{"compound": "C18H8B2N4O4", "space_group": "P-1", "system": "at 3 GPa", "method": "HSEsol", "remark": "doubtful", "hole effective mass m_h* harmonically averaged over directions [m₀]": 0.849}
{"compound": "C34H54Se2", "space_group": "P-1", "method": "HSE06+D3", "V/N [A^3/atom]": 8.4}
{"compound": "Sr₂Ti₃O₈", "space_group": "C2/m", "method": "HSE", "calculated energy gap [eV]": 4.52}
{"compound": "AgAuGa2Se4", "space_group": "I-4", "system": "+2.25% uniaxial strain along [100]", "method": "HSE", "V/N [A^3/atom]": 24.9}
{"compound": "VTiTaGe3", "space_group": "Imm2", "method": "MS2", "remark": "doubtful: it includes the strain energy of another functional's geometry", "heat of formation [eV/atom]": -0.12}
{"compound": "PbCd₂SnSe₄", "space_group": "C2", "method": "PET-OMAD-S (machine-learned potential)", "V/N [A^3/atom]": 24.7}
{"compound": "Ru₈Ag", "space_group": "I4/mmm", "method": "GGA-PBEsol", "crystallographic density D_x [g cm⁻³]": 12.34, "mean nearest-neighbour (NN) spacing [Å]": 2.587, "cell parameter a [Å]": 8.073, "c [Å]": 3.785, "mean Ru-site bond distance (CN = 12) [Å]": 2.680}
{"compound": "Y₅Ge₃", "space_group": "P6₃/mcm", "system": "at a pressure of 3 GPa", "method": "r²SCAN", "cell parameter a [Å]": 8.407, "c [Å]": 6.330, "crystallographic density D_x [g cm⁻³]": 5.678, "mean nearest-neighbour (NN) spacing [Å]": 2.925, "minimum first-shell coordination distance d_min of Ge [Å]": 2.889, "longest Ge bond length in the first coordination shell [Å]": 3.637, "experiment": "Y5Ge3 (hexagonal, P63/mcm) at ambient pressure: a = 8.47, c = 6.35 Å, density 5.4 g/cm³"}
{"compound": "MoAg₄", "space_group": "I4/m", "method": "EAM (force field)", "remark": "without LO-TO splitting", "highest Γ-point phonon frequency [cm-1]": 170}
{"compound": "La₂CuN₃", "space_group": "Immm", "method": "MACE-MPA-0 (machine-learned potential)", "V/N [A^3/atom]": 15.1}
{"compound": "Sc₂GeO₄", "space_group": "R-3m", "system": "at a pressure of 6 GPa", "method": "r²SCAN", "effective mass of electrons [m₀]": 0.62}
{"compound": "Pd₂PtCd₂O₈", "space_group": "C2/m", "method": "WC", "V/N [A^3/atom]": 12.6}
{"compound": "Mg₂Hg₃S₂Te₃", "space_group": "R3m", "method": "TM", "remark": "doubtful: it includes the strain energy of another functional's geometry", "heat of formation [eV/atom]": -0.43}
{"compound": "Sc₂Bi₂TeSe", "space_group": "P4mm", "method": "r²SCAN", "density of electronic states g(E) within roughly 0.2 eV on either side of the Fermi level [states/eV per atom]": 0.129}
{"compound": "rocksalt InN", "space_group": "Fm-3m", "system": "at a pressure of 1 GPa", "method": "HSE", "calculated minimum direct band gap [eV]": 2.043, "experiment": "InN (wurtzite, P63mc) at ambient pressure: band gap 0.69 eV (298 K)"}
{"compound": "Mg3NbN3", "space_group": "Cmcm", "method": "GGA-PBEsol", "V/N [A^3/atom]": 12.9}
{"compound": "Fe₂Pt₅Ni₃", "space_group": "C2/m", "system": "uniaxial strain ∥ [010]: -1%", "method": "GGA-PBEsol", "longest Ni bond length in the first coordination shell [Å]": 2.795, "average transverse strain [%]": 0.398}
{"compound": "VSnS₃Se", "space_group": "Ima2", "system": "biaxially strained by +2% in the (001) plane, cell otherwise fixed", "method": "r²SCAN", "calculated energy gap [eV]": 0.00}
{"compound": "L12 CoPt₃", "system": "uniaxial strain ∥ [001]: -0.5%", "method": "r²SCAN", "magnetic moment per atom [μB per atom]": 0.76, "experiment": "unstrained Co0.25Pt0.75 (Pm-3m): saturation moment per atom 0.61 μB"}
{"compound": "PbCd₂HgSe₄", "space_group": "Aem2", "method": "PET-OMat-S (machine-learned potential)", "S-wave velocity of the polycrystalline material [km/s]": 1.056, "Debye temperature Θ_D from the average sound velocity [K]": 111.6}
{"compound": "CdHg3S3Te", "space_group": "R3m", "method": "DFT-LDA", "V/N [A^3/atom]": 27.0}
{"compound": "Mg₂CoZn₃", "space_group": "R-3m", "method": "HSE", "remark": "without LO-TO splitting", "highest Γ-point phonon frequency [cm-1]": 300}
{"compound": "Ca₅Ir₃S₁₂", "space_group": "P-62m", "system": "+1.6% strain along the [1-100] axis, no transverse cell relaxation", "method": "GGA-PBEsol", "density of electronic states g(E) within roughly 0.4 eV on either side of the Fermi level [states/eV per atom]": 0.620, "elastic strain energy [meV atom⁻¹]": 1.225, "uniaxial stress (+ tensile, − compressive) [GPa]": 1.050}
{"compound": "HfCoGe₂", "space_group": "P4/nmm", "method": "HSEsol", "calculated energy gap [eV]": 0.00}
{"compound": "LaMnSi", "space_group": "P4/nmm", "method": "GGA-PBEsol", "cell parameter a [Å]": 3.987, "c [Å]": 7.452, "crystallographic density D_x [g cm⁻³]": 6.223, "mean nearest-neighbour (NN) spacing [Å]": 2.599, "experiment": "a = 4.181 Å"}
{"compound": "A15 Nb₃Si", "space_group": "Pm-3n", "system": "ε_biax = -2.25% in the (001) plane", "method": "rev-vdW-DF2", "density of electronic states g(E) within roughly 0.2 eV on either side of the Fermi level [states/eV per atom]": 1.112}
{"compound": "Zr₃CuP", "space_group": "Cmcm", "method": "r²SCAN", "lowest optical-branch frequency at the BZ center (negative for an imaginary mode) [cm-1]": 71.89}
{"compound": "PbZrO3", "space_group": "R-3", "system": "+0.5% uniaxial strain along [0001]", "method": "r²SCAN", "V/N [A^3/atom]": 17.3, "experiment": "unstrained PbZrO3 (Pbam): volume 14.25 Å³/atom (300 K, diffraction)"}
{"compound": "TaNb₆VC₄", "space_group": "P3m1", "method": "PET-OMAD-S (machine-learned potential)", "arithmetic mean of the Voigt and Reuss shear moduli [GPa]": 62.28, "Young's modulus (Voigt–Reuss–Hill average) [GPa]": 168.9, "elastic constant C11 [GPa]": 377.4, "elastic constant C12 [GPa]": 93.52, "elastic constant C13 [GPa]": 120.1, "elastic constant C33 [GPa]": 335.7}
{"compound": "Ti₂Fe₂RhPdAl₂", "space_group": "P-4m2", "method": "r²SCAN", "largest atomic spin magnetic moment [μB]": 1.030}
{"compound": "YSc2Pd3", "space_group": "P4/mmm", "system": "at 10 GPa", "method": "DFT-LDA", "density of electronic states g(E) within roughly 0.2 eV on either side of the Fermi level [states/eV per atom]": 0.671}
{"compound": "CsO2I", "space_group": "C2/c", "method": "MACE-MPA-0 (machine-learned potential)", "bulk modulus K [GPa]": 16}